Q: What does r²SCAN give for SrMg<sub>3</sub>SiN<sub>4</sub> (space group I4<sub>1</sub>/a, tetragonal)?
A: The mean atomic volume is 12 A^3/atom.
Measurements on it find a volume of 12.40 Å³/atom (293 K, diffraction).

Q: What does r²SCAN give for Zr<sub>2</sub>Pd<sub>9</sub>Cu (space group P4/mmm, tetragonal)?
A: The mean atomic volume is 15 A^3/atom.

Task: estimate the r²SCAN result for VRu<sub>3</sub> (space group Pmm2, orthorhombic).
Answer: mean atomic volume 13 A^3/atom

Task: estimate the r²SCAN result for Na<sub>2</sub>PaNpN<sub>4</sub> (space group P2/m, monoclinic).
Answer: mean atomic volume 15 A^3/atom

Q: What does r2SCAN+rVV10 give for Cs4BrClF2 (space group P2/m)?
A: The mean atomic volume is 34 A^3/atom.

Q: What does r²SCAN give for RuPtGaAl (space group F-43m, cubic)?
A: The mean atomic volume is 14 A^3/atom.

Task: estimate the r²SCAN result for Sc<sub>2</sub>Mn (space group I4/mmm, tetragonal).
Answer: mean atomic volume 21 A^3/atom

Task: estimate the r²SCAN result for Am<sub>2</sub>O<sub>2</sub>I (space group C2/m, monoclinic).
Answer: mean atomic volume 23 A^3/atom

Task: estimate the r²SCAN result for InClF2 (space group #136).
Answer: mean atomic volume 18 A^3/atom

Q: What does r²SCAN give for La<sub>2</sub>Au<sub>2</sub>Zn<sub>3</sub> (space group C2/m, monoclinic)?
A: The mean atomic volume is 22 A^3/atom.

Task: estimate the r2SCAN+rVV10 result for CsAuP (space group Cmce, orthorhombic).
Answer: mean atomic volume 30 A^3/atom

Q: What does r²SCAN give for Ba2Pd (space group Pnma)?
A: The mean atomic volume is 38 A^3/atom.

Task: estimate the r2SCAN+rVV10 result for Cs3Cd(NO3)I4 (space group Pnma).
Answer: mean atomic volume 35 A^3/atom

Task: estimate the r²SCAN result for KEuP<sub>3</sub>O<sub>9</sub> (space group P-6c2, hexagonal).
Answer: mean atomic volume 16 A^3/atom

Q: What does r2SCAN+U+rVV10 give for Na2CrBr4 (space group C2/m)?
A: The mean atomic volume is 28 A^3/atom.

Task: estimate the r²SCAN result for Pt<sub>2</sub>Cu<sub>3</sub>Au<sub>2</sub> (space group C2/m, monoclinic).
Answer: mean atomic volume 14 A^3/atom

Q: What does r²SCAN give for Na<sub>2</sub>RhTeO<sub>6</sub> (space group R3, rhombohedral)?
A: The mean atomic volume is 13 A^3/atom.

Task: estimate the r²SCAN result for Gd<sub>3</sub>Pd<sub>7</sub>P<sub>4</sub> (space group C2/m, monoclinic).
Answer: mean atomic volume 17 A^3/atom
In the lab, it shows a volume of 16.67 Å³/atom (293 K, diffraction).

Task: estimate the r2SCAN+U+rVV10 result for YbFe(OH)<sub>2</sub>Cl<sub>2</sub> (space group Cm, monoclinic).
Answer: mean atomic volume 14 A^3/atom

Task: estimate the r²SCAN result for Ba<sub>8</sub>Zr<sub>3</sub>Sb<sub>4</sub>O<sub>24</sub> (space group I4/mmm, tetragonal).
Answer: mean atomic volume 15 A^3/atom

Task: estimate the r²SCAN result for Rh<sub>2</sub>FeAl (space group Fm-3m, cubic).
Answer: mean atomic volume 13 A^3/atom

Q: What does r²SCAN give for KMnHfS<sub>3</sub> (space group Cmcm, orthorhombic)?
A: The mean atomic volume is 22 A^3/atom.

Task: estimate the r²SCAN result for La<sub>2</sub>Au<sub>7</sub>Zn<sub>12</sub> (space group P-3, trigonal).
Answer: mean atomic volume 19 A^3/atom

Task: estimate the r2SCAN+rVV10 result for RbNaCdCl4 (space group P21/m).
Answer: mean atomic volume 29 A^3/atom

Q: What does r2SCAN+U give for Nb2WO6 (space group P42/mnm)?
A: The mean atomic volume is 12 A^3/atom.

Task: estimate the r²SCAN result for VPd<sub>2</sub>Pt<sub>5</sub> (space group Pbam, orthorhombic).
Answer: mean atomic volume 15 A^3/atom

Task: estimate the r²SCAN result for LaPd<sub>2</sub>Si (space group Pnma, orthorhombic).
Answer: mean atomic volume 19 A^3/atom

Q: What does r²SCAN give for α-UOF<sub>4</sub>?
A: The mean atomic volume is 16 A^3/atom.
Experiment gives it a volume of 15.56 Å³/atom (diffraction).

Task: estimate the r²SCAN result for PuO(AsO<sub>4</sub>) (space group C2/c, monoclinic).
Answer: mean atomic volume 16 A^3/atom

Q: What does r²SCAN give for Ba<sub>2</sub>Pd<sub>2</sub>Al<sub>3</sub> (space group C2/m, monoclinic)?
A: The mean atomic volume is 24 A^3/atom.

Task: estimate the r²SCAN result for MnRuRhAl (space group F-43m).
Answer: mean atomic volume 13 A^3/atom

Q: What does r²SCAN give for CaNi<sub>4</sub>Si<sub>2</sub> (space group P4<sub>2</sub>/mnm, tetragonal)?
A: The mean atomic volume is 13 A^3/atom.